The (0 0 1) surface of Nb₂B₅ (C2/c) was studied in r²SCAN, where its workfunction equals 6.33 eV.
Within a hydrogen-like model (on r²SCAN's band mass), Cuᵢ in MgSiAsP (I2₁2₁2₁) (remark: a hydrogen-like estimate) is found to have a donor ionisation energy EC − ED calculated with DD-RSH-CAM of 0.04 eV and a depth of the deepest CTL from the closest band edge (DD-RSH-CAM functional) of 0.04 eV.
spinel Sn3N4 (Fd-3m) was studied in HSE, where its computed minimum direct band gap equals 1.71 eV and its bandgap calculated with spin–orbit coupling (SOC) equals 1.71 eV. Experiment gives it a band gap of 1.55 eV (γ, spinel).
Within r²SCAN, Fe₃Co₄Si (P4/mmm) is found to have a net magnetization of 1.96 μB per atom.
Within r²SCAN+rVV10, Ba5Cd2Sb4O2 (C2/m) is found to have an atomic volume of 29.5 Å³/atom. As measured, it has a volume of 29.47 Å³/atom (200 K, diffraction).
Within HSE, TlHfF₅ (P2₁/c) is found to have a computed VBM–CBM gap of 5.90 eV.
Sr₁₆Rh₈Ta₇PO₄₈ (I4/m) was studied in r²SCANh, where its net magnetization equals 0.00 μB per atom.
Ag₁₆PbMg₇O₃₂ (I4̄) was studied in r²SCAN, where its crystal density equals 6.68 g/cm^3, its decomposition energy ΔEd (compound minus competing phases) equals 89 meV/atom, its cohesive energy (E_coh) equals 3.50 eV per atom and its total DOS at the Fermi energy equals 0.26 per eV per atom.